With r²SCAN+D3(BJ), we obtain for MgAgGaSe₂S [P1] a harmonic average of the effective mass of holes over crystal directions of 0.975 m0 and an energy relative to the composition-weighted average of MgAgGaSe₃ and MgAgGaS₃ in their Cm forms of -4.738 meV/atom.

Calculations on Ta₂Mo₃C₂N₃ [P-6m2] with PBEsol+SOC yield a N(E) within ~0.2 eV of EF of 0.295 states/eV per atom.

With r²SCAN, we obtain for In5P2As3 [I-4m2] a CBM effective mass of 0.03 m0.

Calculations on KNa₄Br₅ [R-3m] with PET-MAD-S 1.6 (machine-learned potential) yield a B0 of 21 GPa.

With r²SCAN, we obtain for Ti₅Cu₃ [P-4m2] (remark: doubtful: the average over energy may be far from the value at the Fermi level itself, and can even change the other way) a N(E) within ~0.2 eV of EF of 0.888 states/eV per atom.

With HSE06, we obtain for Zr₃SiC [Pm-3m] (remark: doubtful: it includes the strain energy of another functional's geometry) a ΔEf of -0.52 eV atom⁻¹.

Calculations on InAl₄NAs₄ [Imm2] with optB88-vdW yield a ΔEf of -0.51 eV atom⁻¹.

With PET-OMat-S (machine-learned potential), we obtain for AgPt₂Zn [I-4m2] a lowest optical-branch frequency at the BZ center (negative for an imaginary mode) of 94.47 cm⁻¹.

Calculations on HfTiN2O [I4mm] with HSE06 yield a computed bandgap energy of 2.15 eV.

With HSEsol+SOC, we obtain for ScSbGa₂O₆ [Pcc2] a Γ-point frequency of the computational cell's topmost phonon branch of 762.3 cm⁻¹.

With r²SCAN, we obtain for SrZnO2 [Pnma] (at 8 GPa) a volume of 12.8 Å3/atom. Experiment gives SrZnO2 (Pnma) at ambient pressure a volume of 13.90 Å³/atom (diffraction).

With LDA, we obtain for Ti₂IrAl₃ [R-3m] (remark: doubtful: it includes the strain energy of another functional's geometry) a ΔEf of -0.59 eV atom⁻¹.

With HSE06, we obtain for 2H-tungsten ditelluride a computed lowest direct band-gap energy E_dir of 1.354 eV.

Calculations on TaRhCo4 [F-43m] with r²SCAN yield a magnetic moment of 1.20 μ_B/atom.

Calculations on Sc₃Sn [P6₃/mmc] with SevenNet-l3i5 (machine-learned potential) (remark: without LO-TO splitting) yield an ω_max(Γ) of 209 cm⁻¹.

Calculations on WSiC2 [Pmc21] with vdW-DF3-opt2 yield a computed bandgap energy of 0.00 eV.

With r²SCAN, we obtain for MgGeN₂O₈ [C2/m] a volume of 9.4 Å3/atom.

Calculations on TiWC [Cm] with LAK yield a volume of 12.8 Å3/atom.

Calculations on MgV2Ga4 [I4/mmm] with r²SCAN yield a volume of 15.4 Å3/atom.

Calculations on Pd₂Co₃In₃ [P-62m] with PBEsol yield a ΔEf of 0.06 eV atom⁻¹.

With r²SCAN, we obtain for BeAg₂SnTe₄ [I-42m] (remark: without LO-TO splitting) an ω_max(Γ) of 441 cm⁻¹.

Calculations on SrAg₂GaSn [Imm2] with BEEF-vdW yield a ΔEf of -0.31 eV atom⁻¹.

With r²SCAN+D3(BJ), we obtain for CsBeBrCl₂ [Cc] (+2.4% [100] uniaxial strain) a volume of 29.8 Å3/atom.

With AM05, we obtain for BaMgSO [Cmcm] a CBM effective mass of 0.48 m0.

Calculations on Mg₂NbPd₃ [P4/mmm] ((100)-plane biaxial strain: +1%) with HSE06 (remark: without LO-TO splitting) yield an ω_max(Γ) of 284 cm⁻¹.

Calculations on Sb6WO12 [R-3] with PBEsol yield a relative permittivity εr (electronic contribution, averaged over directions) of 5.878, a static refractive index n(0) averaged over directions of 2.424 and a birefringence Δn (ne − no) of 0.095.

With LDA, we obtain for Ag₂CdSiSe₄ [I-42m] (+1% [001] uniaxial strain) a lowest optical-branch frequency at the BZ center (negative for an imaginary mode) of 17.59 cm⁻¹.

With r²SCAN, we obtain for Hg₄S₃Te [R3m] a ΔEf of -0.19 eV atom⁻¹.

Calculations on AcF₂I [P-3m1] (-0.8% [1-100] uniaxial strain) with rVV10 yield a strain-induced change in total energy of 0.409 meV/atom and an axial stress under uniaxial loading (tensile positive) of -0.674 GPa.

Calculations on HfPtSe₂Te₂ [C2/m] with optB88-vdW yield a N(E) within ~0.4 eV of EF of 0.257 states/eV per atom.

Calculations on LaAlSe2 [P21] with PBE0 yield a Debye characteristic temperature from elastic data of 300.2 K.

With HSE06, we obtain for CsRb₃Te₄ [Pm] a computed bandgap energy of 1.68 eV.